Calculated properties

tetragonal WO₃ in P4/nmm / DFT (PBEsol) / volume: 14 Å³/atom; vs experiment: volume 13.83 Å³/atom (diffraction)
B2 RhAl in Pm-3m / DFT (PBEsol) / volume: 13 Å³/atom
Cd4 S3 Se1 in P3m1 / LDA+U / volume: 25 Å³/atom
Bi2 Co1 Cr1 O6 in P4mm / DFT (PBEsol) / volume: 11 Å³/atom
Ni3 Sb2 Sn2 in Cm, -2% isotropic strain within the (001) plane / DFT (LDA) / volume: 17 Å³/atom
β-LiAlH₄ / PET-OMAD-S+D3(BJ) (machine-learned potential) / volume: 8 Å³/atom; vs experiment: LiAlH4 (P21/c): volume 11.47 Å³/atom (diffraction)
F4 Sn1 in I4/mmm, +0.8% isotropic strain within the (001) plane / PET-OMAD-S+D3(BJ) (machine-learned potential) / volume: 13 Å³/atom; vs experiment: unstrained F4 Sn1 (I4/mmm): volume 13.01 Å³/atom (diffraction)
Al1 Li2 Pd1 in F-43m / r²SCAN+rVV10 / volume: 14 Å³/atom; vs experiment: volume 13.72 Å³/atom (diffraction)
C1 Cr2 N1 in R-3m, nonmagnetic calculation / DFT (LDA) / volume: 8 Å³/atom
Al1 B3 N3 Sb1 in Pmm2 / PBE+D3(BJ) / volume: 12 Å³/atom
S1 Se1 Zn2 in P3m1, P3m1 configuration, 25% heteroatomic pairs / Stillinger-Weber (force field) / volume: 21 Å³/atom
Co1 Cu8 Ni3 in Pm-3m, -2.4% isotropic strain within the (110) plane / DFT (PBE) / volume: 14 Å³/atom
Au5 Cu3 Sn8 in C2/m, -1.5% isotropic strain within the (001) plane / DFT (PBE) / volume: 22 Å³/atom
Co3 Pd1 in C2/m / DFT (PBEsol) / volume: 12 Å³/atom
C6 Ge1 Si6 Sn1 in R3m, ε_[11-20] = +2%, uniaxial / MACE-MPA-0 (machine-learned potential) / volume: 13 Å³/atom
ScInAl2As4 in P3m1 / DFT (LDA) / volume: 25 Å³/atom